| Crystal | Space group | System | Method | Remark | Workfunction [eV] | experimental value |
|---|---|---|---|---|---|---|
| Pd2CaP2(100) | I4/mmm, #139 | thickness t = 4.1 Å | r²SCAN+rVV10 | - | 4.05 | - |
| VScSi4(110) | F222, #22 | thickness t = 8.3 Å | GGA-PBE | - | 3.93 | - |
| LiHg3 | P63/mmc | (0001) surface, 9.4 Å film | optB86b-vdW | - | 4.21 | - |
| TiS2 | P-3m1 | sheet, 5 layers | LDA | - | 5.91 | - |
| MnFe(110) | Pm-3m, #221 | thickness t = 5.9 Å | GGA-PBEsol | - | 5.03 | - |
| Ni3Pd2 | - | (100) surface slab, ≈7-Å-thick layer, film plane {211} in the underlying cubic frame, outermost Pd exchanged for Au | GGA-PBEsol | - | 5.13 | - |
| TiPBr | Pmmn, #59 | atomically thin sheet, 1-layer slab | LDA | - | 5.59 | - |
| B1 indium nitride(001) | - | thickness t = 11.6 Å | revPBE | doubtful | 4.05 | - |
| niobium diselenide | P6_3/mmc, #194 | atomically thin sheet, number of layers: 3 | LDA | - | 5.83 | NbSe2 (P63/mmc): work function 5.9 eV |
| titanium diselenide | - | antimony-for-titanium substitution (Sb_Ti) in a sheet, in-plane strain εxx = εyy = +3%, 25% Sb | WC | - | 5.34 | - |
| nickel | - | (11-20) surface slab, ~8 Å thick, outermost Ni replaced by Fe | LDA | - | 3.78 | - |
| tantalum nitride(10-11) | P-62m, #189 | thickness t = 7.3 Å | GGA-PBEsol | - | 4.16 | TaN (phase not stated): work function 4.3 eV (film, approximate, gate metal) |
| C54 titanium digermanide(100) | Fddd, #70 | thickness t = 5.0 Å | LDA | - | 4.26 | - |
| Ni2LaGe2(100) | I4/mmm, #139 | thickness t = 8.3 Å | GGA-PBEsol | - | 3.97 | - |
| GaTa2C | - | (10-10) surface slab, thickness ≈ 8 Å, indices referred to the ordered cell, Mg substituted for the outermost Ga | GGA-PBE | - | 3.46 | - |
| IrLaSi3(100) | I4mm, #107 | thickness t = 8.6 Å | GGA-PBE | - | 4.03 | - |
| CsCl-type RuTi(110) | - | thickness t = 13.1 Å | GGA-PBE | - | 4.42 | - |
| tantalum hemicarbide | - | (10-10) surface slab, ~8 Å thick, outermost Ta replaced by V | LDA | doubtful | 3.04 | - |
| Sc2Y2Si3(11-20) | P-6m2, #187 | thickness t = 7.1 Å | r²SCAN | - | 3.83 | - |
| ZrHfSe2Te2 | P2/m, #10 | atomically thin sheet, number of layers: 4 | rev-vdW-DF2 | - | 4.89 | - |
| indium antimonide | - | (010) surface slab, ~9 Å thick, outermost Sb replaced by P | LDA | - | 4.56 | - |
| HfWO4 | Pmn21 | (100) surface, 7.6 Å film | GGA-PBE | - | 2.90 | - |
| niobium disulfide(001) | P4_2/mnm, #136 | thickness t = 9.9 Å | GGA-PBEsol | - | 4.94 | - |
| Al4Sr | - | (100) surface slab, thickness t ≈ 11 Å | r²SCAN+rVV10 | - | 3.79 | - |
| InCuBaH6(110) | F-43m, #216 | thickness t = 8.1 Å | GGA-PBE | - | 3.74 | - |
| Nb | Im-3m | (111) surface, 13.2 Å film | GGA-PBEsol | - | 3.89 | work function 4.36 eV (bcc, single crystal, (111) face) |
| MoW2Ta(010) | Cmm2, #35 | thickness t = 4.5 Å | LDA | - | 4.85 | - |
| B1 scandium nitride(001) | - | thickness t = 20.3 Å | GGA-PBE | - | 3.59 | - |
| Zr2S2SeTe | - | neutral tellurium-on-selenium antisite (Te_Se) in a sheet, 36 atoms per supercell | BLYP | doubtful | 4.69 | - |
| NbTiC2(10-10) | R-3m, #166 | thickness t = 3.6 Å | GGA-PBE | - | 3.67 | - |
| HfTa2Si6 | C222 | (001) surface, 6.6 Å film | WC | - | 4.05 | - |
| NbHfCN(11-20) | R3m, #160 | thickness t = 4.8 Å | GGA-PBE | - | 3.72 | - |